Simulation summary

GGA-PBEsol gives hexagonal CrMo₂VN₄ (space group P6̄m2) a calculated electronic band gap of 0.00 eV.
HSE06+D3(BJ) gives a 2D sheet of monoclinic PtSn₂VS₈ (space group Cm) (layer count 1) a calculated electronic band gap of 1.48 eV.
HISS predicts that a (110) film of CaZnIn4 (about 13 Å thick (on the ordered crystal's own axes), with Mg for the outermost Ca) has a calculated electronic band gap of 0.00 eV.
BEEF-vdW gives the (11-20) surface of Sc4GaC2Bi (space group P-6m2) (8.4 Å film) a calculated electronic band gap of 0.00 eV.
GGA-PBEsol predicts that MgZrCo2 (space group Fm-3m) has a calculated electronic band gap of 0.00 eV.
HISS+SOC gives a (0001)-oriented film of calcium (Ca) (ca. 13 Å thick, outermost calcium exchanged for lanthanum) a calculated electronic band gap of 0.00 eV.
HSE predicts that orthorhombic In₂Al₃P₃Sb₂ (space group Imm2) has a calculated electronic band gap of 1.46 eV.
HISS predicts that the (110) surface of VMo4Ir5 (space group P4/mmm) (7.7 Å film) has a calculated electronic band gap of 0.00 eV.
HSE gives rhombohedral lead metastannate (PbSnO₃) (space group R3̄c) a calculated electronic band gap of 2.98 eV. As measured, PbSnO3 (Fd-3m) has a band gap of 2.8 eV (powder, UV-vis diffuse reflectance).
GW (G₀W₀@r²SCAN) gives a 2D sheet of monoclinic AlCoCl₆ (space group C2) (3 layers thick) a calculated electronic band gap of 4.25 eV.
BLYP predicts that the (110) surface of Au5Ag2 (space group C2/c) (9.3 Å film) has a calculated electronic band gap of 0.00 eV.
HSE gives a (110) slab of monoclinic BiSnCuTe₃ (space group P2₁/m) (slab thickness = 7.7 Å) a calculated electronic band gap of 1.09 eV.
optB88-vdW gives orthorhombic In₅Hf₂Lu (space group Cmmm) a calculated electronic band gap of 0.00 eV.
HSE predicts that orthorhombic HfFr₄Te₄ (space group Fmm2) has a calculated electronic band gap of 2.89 eV.
HSE gives a (001) slab of cubic Al₅Se₈ (space group F4̄3m) (slab thickness = 15.6 Å) a calculated electronic band gap of 0.00 eV.
N12 predicts that a (112̄0) slab of trigonal SnAuPdSb (space group P3m1) (slab thickness = 6.3 Å) has a calculated electronic band gap of 0.00 eV.
r²SCAN predicts that GaSiSn2Bi2 (space group Pm) has a calculated electronic band gap of 0.00 eV.
HISS gives a (112̄0) slab of hexagonal ZnRbP (space group P6₃/mmc) (slab thickness = 8.1 Å) a calculated electronic band gap of 2.19 eV.
r²SCAN predicts that tetragonal Au₂PrSi₂ (space group I4/mmm) has a calculated electronic band gap of 0.00 eV. Measurements on it find a band gap of 0 eV (metallic, no gap).
BLYP gives orthorhombic CuAuBa₂ (space group Amm2) a calculated electronic band gap of 0.00 eV.
r²SCAN+D3(BJ) predicts that the (11-20) surface of RbBrF2 (space group R-3m) (6.8 Å film) has a calculated electronic band gap of 3.35 eV.
GW (G₀W₀@PBEsol) gives triclinic GeSbF₅ (space group P1) a calculated electronic band gap of 6.71 eV.
DFT-LDA gives a (001)-oriented film of MnSnAgTe₃ (with a thickness of about 9 Å, orientation given in the ordered crystal's own axes) a calculated electronic band gap of 0.00 eV.
r²SCAN gives HfPd4In3 (space group I4/mmm) a calculated electronic band gap of 0.00 eV.